Computed values

[GGA-PBEsol] Ti4Ru3Cu (space group Pmmm), on the lattice of Ti4Co3Cu (remark: without LO-TO splitting): top optical phonon = 346 cm⁻¹
[MACE-MPA-0 (machine-learned potential)] HfScCu intermetallic (space group P4/nmm): lowest optical phonon at the zone centre (negative if imaginary) = 78.08 cm⁻¹
[optB88-vdW] gamma-TiCu (space group P4/nmm): volume = 14 Å³ per atom [expt.: volume 14.22 Å³/atom (diffraction)]
[WC] iron nitride (Fe3N2) (space group I4/mmm), +0.75% uniaxial strain along [100] (remark: not the ground state): net moment = 0.0 μB per atom
[HSE] W3TiCN3 (space group P4mm), on the lattice of Hf3TiCN3: density of states within about 0.2 eV of the Fermi level = 0.395 states/eV per atom
[SG4] indium vanadium oxide (In3VO4) (space group Imm2): mean electron mass = 0.50 electron masses
[SevenNet-0 (machine-learned potential)] cadmium mercury zinc oxide (CdHg2Zn2O5) (space group R3m): lowest optical phonon at the zone centre (negative if imaginary) = 17.05 cm⁻¹
[GGA-PBEsol] Sr2CuO4 (space group I4/mmm), at 4 GPa: density of states within about 0.2 eV of the Fermi level = 0.523 states/eV per atom
[r²SCAN] Al3As2Sb (space group Imm2), +1.5% biaxial strain in the (010) plane: energy relative to the unstrained cell = 4.973 meV/atom, mean in-plane stress, positive in tension = 2.103 GPa
[GGA-PBEsol] ZnLaPtAu intermetallic (space group R3m), on the lattice of MgLaPtAu: density of states within about 0.2 eV of the Fermi level = 0.451 states/eV per atom, mean Fermi velocity = 5.934 10⁵ m/s, Drude plasma energy (mean over directions) = 4.753 eV, Drude plasma energy (in the basal plane) = 5.261 eV, Drude plasma energy (along c) = 3.525 eV, resistivity times mean free path, ρλ (mean over directions) = 15.64 10⁻¹⁶ Ω m²
[PBEsol+D4+SOC] Al4PAsSb2 (space group Pmm2): volume = 25 Å³ per atom
[r²SCAN] calcium gold oxide (Ca5Au2O8) (space group I4/mmm): hole mass (harmonic mean over directions) = 1.598 m_e
[HSE] CaGeF6 (space group Fm-3m): density = 2.817 g/cm³, mean distance to the nearest neighbour = 1.856 Å, lattice constant a = 8.115 Å, mean distance from the Ge site to its 6 nearest neighbours = 1.799 Å [expt.: a = 7.96 Å (ordered ReO3 type, high-temperature form, at or above 390 K)]
[HLE17] ordered Ga0.2Al0.8N (space group I4/m), at 16 GPa: computed band gap = 4.3 eV
[PET-OMat-S (machine-learned potential)] Ru2Cu intermetallic (space group P-6m2) (remark: without LO-TO splitting): top optical phonon = 283 cm⁻¹
[r2SCAN+D3(BJ)-ATM] lanthanum yttrium lutetium oxide (La2YLuO6) (space group P21/c): mean electronic relative permittivity = 4.303, long-wavelength refractive index (mean over directions) = 2.074
[GGA-PBEsol] Cu2AgPTe4 (space group I-42m) (remark: without LO-TO splitting): top optical phonon = 298 cm⁻¹
[GGA-PBEsol] SnCdAg2STe3 (space group Cm), -2% uniaxial strain along [010]: lowest optical phonon at the zone centre (negative if imaginary) = 28.11 cm⁻¹
[PET-OMat-S (machine-learned potential)] titanium phosphide (TiP4) (space group C2/m): bulk modulus = 90 GPa
[r²SCAN] Ga3AlSb4 (space group P-43m), at 8 GPa: volume = 26 Å³ per atom
[r²SCAN] CsVCl6 (space group F-43m) (remark: without LO-TO splitting): top optical phonon = 343 cm⁻¹
[HSE06+D3(BJ)] InAlSi2S6 (space group Cm) (remark: doubtful: the cell and its end members may not have kept one structure): energy of mixing from InSiS3 and AlSiS3 in the C2/m structure = -7.592 meV/atom
[r²SCAN] potassium lithium zirconium selenide (K2Li2ZrSe4) (space group C2/m): lowest optical phonon at the zone centre (negative if imaginary) = 61.72 cm⁻¹
[HISS] SrCu2GeSi (space group I4mm), on the lattice of SrAg2GeSi: computed band gap = 0.0 eV
[GGA-PBEsol] PbK2Se2O8 (space group R-3m), -1.6% biaxial strain in the (11-20) plane (remark: without LO-TO splitting): top optical phonon = 881 cm⁻¹
[GGA-PBEsol] Ag5InF8 (space group C2/m): volume = 16 Å³ per atom
[PET-OMat-S (machine-learned potential)] NiGeN2 (space group P63/mmc): elastic constant C44 = 117.7 GPa, Poisson's ratio (Hill average) = 0.246, longitudinal speed of sound in a polycrystal = 6.980 km/s, transverse speed of sound in a polycrystal = 4.049 km/s, elastic Debye temperature = 611.3 K
[GGA-PBEsol] PdAu4Sn intermetallic (space group C2/m), +2.25% biaxial strain in the (010) plane: volume = 17 Å³ per atom
[HSE] Au2In2Sb (space group P-3m1), -4.5% uniaxial strain along [11-20], other dimensions held: density of states within about 0.2 eV of the Fermi level = 0.332 states/eV per atom, energy relative to the unstrained cell = 10.74 meV/atom, uniaxial stress, positive in tension = -3.547 GPa
[r2SCAN+D3(BJ)-ATM] MoKCs2BrF5 (space group I4mm), +3% biaxial strain in the (001) plane: volume = 24 Å³ per atom
[r2SCAN+D3(BJ)] CdSbO2F (space group P21/m), +0.5% biaxial strain in the (100) plane: lattice constant a = 5.229 Å, lattice constant b = 3.962 Å, lattice constant c = 7.452 Å, density = 6.171 g/cm³, mean distance to the nearest neighbour = 2.055 Å, shortest distance from O to its first shell of neighbours = 1.959 Å
[HSE] BaZrAs2O8 (space group P-3): computed smallest direct gap = 5.962 eV